DFT results

| Crystal | Space group | Method | Volume [Å3/atom] | measured |
|---|---|---|---|---|
| Ruddlesden-Popper Ba$_3$Zr$_2$S$_7$ | P4$_2$/mnm | r2SCAN+rVV10 | 26.6 | volume 26.32 Å³/atom (153 K, diffraction) |